Calculated properties

We ran HSE12s on a (110)-oriented Sr$_3$CaZn$_2$ surface (P4/mmm) (slab thickness = 10.9 Å) (remark: doubtful: it includes the strain energy of another functional's geometry) and found that its specific surface energy is 0.47 J/m^2.

We ran HSE03 on a (010)-oriented GaAl$_4$P$_2$Sb$_3$ surface (Cm) (slab thickness = 8.3 Å) and found that its calculated direct gap E$_g$,dir is 1.573 eV.

We ran HSE06 on SrIn$_5$ (Cmmm) and found that its calculated VBM–CBM gap is 0.00 eV.

When covellite CuS is calculated with mBEEF, the average DOS within approximately ±0.4 eV of the Fermi level is 0.338 states/eV per atom.

When a (11$\bar{2}$0)-oriented CoPt$_3$ surface (R$\bar{3}$m) (slab thickness = 8.2 Å) is calculated with r2SCAN+rVV10, the work function Φ is 4.98 eV.

When vanadium at the Mo position in wolframite-type MgMoO$_4$ (1 out of 4) is calculated with HSE06, the calculated max. energy gap near E$_F$ is 2.879 eV, the calculated E$_{LUMO}$ − E$_{HOMO}$ is 0.000 eV, the total magnetization of the cell is 1 μB and the largest local spin magnetic moment μ$_{spin}$ is 0.314 μB. In the lab, undoped MgMoO4 (C2/m) shows a band gap of 4.97 eV (single crystal, optical absorption edge).

We ran PBEsol on the As$_{Ge}$ defect in CaAl$_3$Ge (P1) (doped with 11.1% arsenic) and found that its average DOS within approximately ±0.4 eV of the Fermi level is 0.416 states/eV per atom.

When a neutral C vacancy (next to 2 Mo, 3 Ti and 1 W) in WTi3Mo2C6 (C2/m) (36-atom cell) is calculated with r2SCAN, the average DOS within approximately ±0.4 eV of the Fermi level is 0.339 states/eV per atom.

We ran PET-OMat-S (machine-learned potential) on the Bi$_{Se}$ defect in a sheet of Ga$_2$SeS (1 out of 8) and found that its energy of substitution is 2.09 eV.

When a (110)-oriented Hf$_4$MoPd$_3$ surface (P4/mmm) (slab thickness = 6.9 Å) is calculated with HSE12s, the calculated VBM–CBM gap is 0.00 eV.

When a (010)-oriented Cu$_2$HgGeS$_3$Se surface (Cm) (slab thickness = 3.9 Å) is calculated with HSE06, the mean NN distance is 2.249 Å, the vertical distance between the film's topmost and bottommost nuclei is 3.673 Å and the shortest nearest-neighbor distance is 2.188 Å.

We ran HSE06+SOC on a neutral Rb vacancy (7-fold site) in Rb2FeI4 (P21) (28-atom cell) (remark: doubtful) and found that its calculated max. energy gap near E$_F$ is 1.680 eV.

When K$_2$RbAg$_3$O$_6$ (P2/m) is calculated with r2SCAN-L, the volume is 16.4 Å³/atom.

When the Hg$_{Al}$ defect in CoAl$_2$S$_4$ (I4$_1$/amd) (1 out of 8) is calculated with r2SCAN (remark: not the ground state), the lattice parameter a is 7.103 Å, the c lattice constant is 10.03 Å, the average of the 6 shortest interatomic distances from the doping site is 2.611 Å and the ΔV/V (per-atom volumes) is 2.113 %.

When the (110) surface of TiMnIrGe (F-43m) (10.5 Å film) is calculated with PET-OMat-S (machine-learned potential), the specific surface energy is 1.81 J/m^2.

When a (100)-oriented Ca$_2$Zr$_3$O$_8$ surface (C2/m) (slab thickness = 10.5 Å) is calculated with PBEsol, the conduction band minimum below the vacuum level is 0.79 eV.

When a (10-10) film of Na3Ba3AsSb2 (about 7 Å thick (on the ordered crystal's own axes), with Ca for the outermost Ba) is calculated with PBEsol, the conduction band minimum below the vacuum level is 3.40 eV.

When Nb$_2$S$_9$ (P$\bar{1}$) is calculated with MACE-MPA-0+D3(BJ) (machine-learned potential), the Voigt–Reuss–Hill shear modulus is 12.68 GPa, the Young's modulus E in the Hill approximation is 32.33 GPa and the Poisson's ratio (Voigt–Reuss–Hill average) is 0.275.

When a neutral Cu vacancy (next to 1 Au and 11 Cu) in AuCu4 (Immm) (35-atom cell, Cu-rich) is calculated with r2SCAN, the E$_f$ is 1.16 eV.

When the Cl$_{O}$ defect in spinel Mg$_2$VO$_4$ (doped with 12.5% chlorine) is calculated with HSE06, the total magnetization of the cell is 3 μB and the largest local spin magnetic moment μ$_{spin}$ is 1.810 μB.

When FeCoSi (Pnma) is calculated with HSE06, the net magnetization is 1.38 Bohr magnetons per atom.

When Ga substituting for Be in CsBeCuS2 (Cmme) (1 in 8) is calculated with HSE06 (remark: doubtful: it includes the strain energy of another functional's geometry), the energy of substitution is 2.43 eV.

When a (10$\bar{1}$0)-oriented Cu$_5$In surface (P$\bar{6}$2m) (slab thickness = 4.0 Å) is calculated with HSE06, the work function Φ is 4.17 eV.

When HgCr2O4 (I41/amd) is calculated with r2SCAN, the largest local spin magnetic moment μ$_{spin}$ is 2.432 μB. As measured, HgCr2O4 (Fd-3m) has an ordered moment of 1.74 μB (for Cr, assuming a single magnetic phase, at a low temperature, by neutron diffraction, on a polycrystal).